Simulation summary

Calculations on body-centered cubic sodium with PBEsol yield a density of states within about 0.2 eV of the Fermi level of 0.460 states/eV per atom, a mean Fermi velocity of 10.64 10⁵ m/s, a Drude plasma energy (mean over directions) of 6.024 eV and a resistivity times mean free path, ρλ (mean over directions) of 14.01 10⁻¹⁶ Ω m². In the lab, it shows a plasma energy of 5.71 eV (bcc, optical). With LDA (VWN), we obtain for tetragonal hafnium titanium nitride (HfTi2N3) (I4/mmm, No. 139) a density of states within about 0.2 eV of the Fermi level of 0.355 states/eV per atom. With PBE, we obtain for TiP-type zirconium monoarsenide (+3.6% (0001) biaxial strain) a density of states within about 0.2 eV of the Fermi level of 0.356 states/eV per atom. With LDA, we obtain for C15 Zn2Zr (Fd-3m, No. 227) (ε_[001] = -2%, uniaxial) a density of states within about 0.2 eV of the Fermi level of 1.188 states/eV per atom, an energy relative to the unstrained cell of 3.093 meV/atom and a uniaxial stress, positive in tension of -3.369 GPa. Calculations on gallium-I with revPBE+D3(BJ) yield a density of states within about 0.2 eV of the Fermi level of 0.204 states/eV per atom and a mean Fermi velocity of 7.999 10⁵ m/s. With PBE, we obtain for B11 AuTi a density of states within about 0.2 eV of the Fermi level of 0.545 states/eV per atom and a mean Fermi velocity of 4.112 10⁵ m/s. With PW91, we obtain for A15 trivanadium silicide (Pm-3n, No. 223) a density of states within about 0.2 eV of the Fermi level of 1.536 states/eV per atom. With PBEsol, we obtain for antiperovskite InSc3B a density of states within about 0.2 eV of the Fermi level of 0.955 states/eV per atom, a shear modulus (Hill average) of 57.07 GPa, a Young's modulus (Hill average) of 139.1 GPa, an elastic constant C11 of 168.3 GPa, an elastic constant C12 of 39.62 GPa and an elastic constant C44 of 52.69 GPa. With PBE, we obtain for Ta (Im-3m) (+1% biaxial strain in the (001) plane) a density of states within about 0.2 eV of the Fermi level of 1.370 states/eV per atom, a mean Fermi velocity of 5.774 10⁵ m/s, a Drude plasma energy (mean over directions) of 8.593 eV, a Drude plasma energy (in the basal plane) of 8.506 eV, a Drude plasma energy (along c) of 8.765 eV and a resistivity times mean free path, ρλ (mean over directions) of 4.347 10⁻¹⁶ Ω m². When unstrained Ta (Im-3m) is measured, the plasma energy is 7.2 eV (295 K, Drude fit) and the plasma energy is 6.2 eV. Calculations on CsCl-type PdMg with PBEsol yield a density of states within about 0.2 eV of the Fermi level of 0.427 states/eV per atom, a Drude plasma energy (mean over directions) of 7.606 eV and a resistivity times mean free path, ρλ (mean over directions) of 7.977 10⁻¹⁶ Ω m². With PW91, we obtain for trigonal NbHf2CN2 (P-3m1, No. 164) a density of states within about 0.2 eV of the Fermi level of 0.313 states/eV per atom. Calculations on SrAl2Ge2 (P-3m1) (on the lattice of CaAl2Ge2) with PBE yield a density of states within about 0.2 eV of the Fermi level of 0.129 states/eV per atom.